According to DFT (r2SCAN), KLaSTe in R3m, No. 160 has a static dielectric constant ε_0 of 12.3.
At the HISS+SOC level, Y6WO12 in R-3, No. 148 shows a computed lowest direct bandgap of 5.220 eV.
According to MACE-MPA-0 (machine-learned potential), Y2Ag4Ga3Si in Amm2, No. 38 has an average volume per atom of 19.7 Å³ per atom.
At the DFT (PBEsol) level, L12 NbRu3 in Pm-3m, No. 221 (+1% [001] uniaxial strain) shows an average volume per atom of 14.3 Å³ per atom.
According to AM05, γ-Si3N4 in Fd-3m (+3% biaxial strain in the (111) plane) (remark: without LO-TO splitting) has an ω_max(Γ) of 896 1/cm. In the lab, unstrained Si3N4 (P63/m) shows a highest zone-centre phonon of 1047 cm⁻¹ (Raman).
At the vdW-DF3-opt1 level, In4TeSe2S in Cm, No. 8 shows a computed band-gap energy of 0.35 eV.
At the r2SCAN0 level, SrHe2TiF6 in Fm-3m, No. 225 (at the lattice parameters of CaHe2TiF6) shows a computed lowest direct bandgap of 8.701 eV.
At the DFT (r2SCAN) level, ZrTaC2 in P4mm, No. 99 shows an average volume per atom of 12.0 Å³ per atom.
At the hybrid DFT (HSE06) level, Pb3ZnSeTe3 in Amm2, No. 38 shows a computed lowest direct bandgap of 1.186 eV.
At the mTASK level, Cd2Zn4S3Se3 in P3m1 (+1% biaxial strain in the (10-10) plane) shows a computed lowest direct bandgap of 2.292 eV.
According to optB88-vdW, Mn6AlGaN2 in Fm-3m, No. 225 has an average DOS within approximately ±0.2 eV of the Fermi level of 0.698 states/eV per atom, a spin polarization near the Fermi level of -29.66 % and a largest local spin magnetic moment μ_spin of 0.997 Bohr magnetons.
At the DFT (r2SCAN) level, WPt2 in Immm, No. 71 (+3% biaxial strain parallel to (001)) shows a lattice parameter a of 2.854 Å, a cell length b of 4.076 Å, a length of lattice vector c of 8.144 Å, a ρ_calc of 20.12 g/cm^3, a mean NN distance of 2.700 Å and a shortest Pt–neighbor distance in the first coordination shell of 2.686 Å.
At the DFT (PBEsol) level, Ta3W2Mo in P4/mmm shows a C33 of 386.3 GPa, a C44 of 68.36 GPa, an isotropically averaged Drude plasma energy of 7.901 eV, an intraband plasma energy for polarisation parallel to the basal plane of 8.100 eV, a ħω_p,c of 7.487 eV and a product of resistivity and electron mean free path, averaged over directions of 6.798 10⁻¹⁶ Ω m².
According to DFT (r2SCAN), Ta2MoCN2 in Pm has an electron-phonon coupling constant λ of 0.190 and an electron mean free path at 300 K of 16.50 nm.
At the OFR2 level, stannite Cu2HgSiTe4 in I-42m, No. 121 (+3% biaxial strain parallel to (110)) shows a computed band-gap energy of 0.00 eV.
According to PET-MAD-S 1.6 (machine-learned potential), RbYSTe in R3m, No. 160 (at the lattice parameters of CsYSTe) (remark: without LO-TO splitting) has an ω_max(Γ) of 234 1/cm.
At the rVV10 level, WMoSe2S2 in P1, No. 1 shows a directionally averaged hole effective mass (harmonic mean) of 0.856 m₀, a G_Hill of 33.15 GPa, an E_VRH of 82.53 GPa, a largest normal-mode wavenumber at the simulation cell's Brillouin-zone center of 404.1 1/cm, a mixing energy relative to WMoSe4 and WMoS4 in the Cm structure of -1.747 meV/atom and a Poisson's ratio (Hill) of 0.245.
According to DFT (PBEsol), InMnVCl6 in P312, No. 149 has a ρ_calc of 3.127 g/cm^3, a mean NN distance of 2.459 Å, a lattice parameter a of 6.308 Å, a length of lattice vector c of 6.677 Å and a mean Cl-site bond distance (CN = 2) of 2.423 Å.
At the MS-PBEl level, BaSn2 in Fd-3m, No. 227 shows an average volume per atom of 31.9 Å³ per atom. As measured, BaSn2 (P-3m1) has a volume of 34.65 Å³/atom (293 K, diffraction).
At the PET-OMat-S (machine-learned potential) level, germanium monophosphide in R3m, No. 160 (remark: doubtful: it includes the strain energy of another functional's geometry) shows a heat of formation of 0.00 eV atom⁻¹. Experiment gives GeP (C2/m) a formation enthalpy of -21 kJ/mol (298.15 K).
At the PET-OMAD-S (machine-learned potential) level, CuGePS in R3m, No. 160 (+3.38% [1-100]/[11-20] shear strain) shows a lowest optical phonon frequency at Γ (imaginary shown as negative) of 65.62 1/cm.
According to DFT (r2SCAN), Sc2Au3Ag in P4mm, No. 99 has a heat of formation of -0.76 eV atom⁻¹.
According to Stillinger-Weber (force field), Zn2SSe in Pmm2, No. 25 has an average volume per atom of 21.4 Å³ per atom.
At the PET-MAD-S 1.6 (machine-learned potential) level, InGa4AlP6 in P3m1, No. 156 shows a heat of formation of -0.50 eV atom⁻¹.
At the r2SCAN+SOC level, tau-MnAl in P4/mmm (-2.4% biaxial strain in the (110) plane, other dimensions held) shows an average DOS within approximately ±0.2 eV of the Fermi level of 0.479 states/eV per atom, a largest local spin magnetic moment μ_spin of 2.711 Bohr magnetons and a maximum magnitude of the site-projected orbital moment of 0.014 Bohr magnetons. Experimentally, unstrained MnAl (τ, P4/mmm) has an ordered moment of 1.94 μB (for Mn).
According to r2SCAN+rVV10, MnNi2AuN in P4/mmm, No. 123 has a net magnetization of 0.84 μB per atom.
According to PET-OMat-S (machine-learned potential), LiScNiSi in F-43m, No. 216 (+2.4% biaxial (001) strain at constant perpendicular cell length) has a lowest optical phonon frequency at Γ (imaginary shown as negative) of 190.1 1/cm.
At the r2SCAN+SOC level, Be2ZnSe2Te in I-4m2 shows a CBM effective mass of 0.39 m₀.
According to DFT (PBEsol), Rb3YBr6 in R-3 has a computed band-gap energy of 4.45 eV.
At the PET-OMAD-S (machine-learned potential) level, Zr4PtZn in Cmmm, No. 65 shows an average volume per atom of 19.6 Å³ per atom.
According to DFT (PBEsol), AgP2 in P21/c (+2% biaxial strain in the (100) plane, other dimensions held) has an energy difference ΔE with respect to the unstrained lattice of 8.282 meV/atom and a ⟨σ_∥⟩ (tension positive) of 3.484 GPa.
According to DFT (r2SCAN), HfSn3Zr4O2 in Fmmm has a ρ_calc of 7.896 g/cm^3, a mean NN distance of 2.418 Å, a lattice parameter a of 8.559 Å, a cell length b of 8.798 Å, a length of lattice vector c of 10.41 Å and a mean O-site bond distance (CN = 6) of 2.316 Å.